Calculated properties

GaFeMnW (F4̄3m) was studied in PBEsol, where its volume equals 12.2 Å³ per atom.
Ni₄VTi₃ (P4/mmm) was studied in EV93, where its calculated band gap equals 0.00 eV.
Within r2SCAN+D3(BJ), La₂S₂Se (R3̄m) is found to have a volume of 30.6 Å³ per atom.
Within r2SCAN, PbMoHf₂ (P4/mmm) is found to have a bulk modulus of 134 GPa.
Within HLE16, RbKHfCl6 (I-4) (remark: doubtful) is found to have a mean electron effective mass of 4.24 electron masses.
CoNi (Pmma) was studied in HSE12, where its density of states within about 0.2 eV of the Fermi level equals 0.378 states/eV per atom, its spin polarisation near the Fermi level equals -50.49 % and its largest spin moment on one atom equals 2.204 μB. Experiment gives CoNi (alloy, Fm-3m) an ordered moment of 1.8 μB (for Co, neutron diffuse scattering).
ordered Rb₀.₅Li₀.₅HBrCl (C2) (ordered C2 structure with 22% unlike-atom pairs) was studied in PBEsol, where its volume equals 24.7 Å³ per atom.
Within r2SCAN, NaMoTl2F6 (Fm-3m) is found to have a largest spin moment on one atom of 2.561 μB.
Within SevenNet-0 (machine-learned potential), Sc2NbSbO8 (Cmmm) (on the lattice of Sc2BiSbO8) is found to have a bulk modulus of 145 GPa.
InNiSc₂O₆ (R3) was studied in optB88-vdW, where its density of states within about 0.2 eV of the Fermi level equals 0.358 states/eV per atom, its spin polarisation near the Fermi level equals 100 % and its largest spin moment on one atom equals 0.753 μB.
PdOsHf₂P₂ (P4̄m2) was studied in WC, where its density of states within about 0.2 eV of the Fermi level equals 0.029 states/eV per atom.
V2FePtNi4Pd4 (P1) was studied in HSE06 (remark: doubtful: the cell isn't fully relaxed), where its formation energy equals -0.37 eV per atom.
Within r2SCAN, V₂NbTiN₄ (P4/mmm) (-2% (110) biaxial strain) is found to have a volume of 9.2 Å³ per atom.
SnLa₂BaO₆ (R3̄) was studied in LDA, where its formation energy equals -3.08 eV per atom.
Within PBEsol, V3Cu (Cmmm) is found to have a bulk modulus of 189 GPa.
Sn₂InNi₃ (P6/mmm) was studied in LDA (remark: doubtful: it includes the strain energy of another functional's geometry), where its formation energy equals -0.31 eV per atom.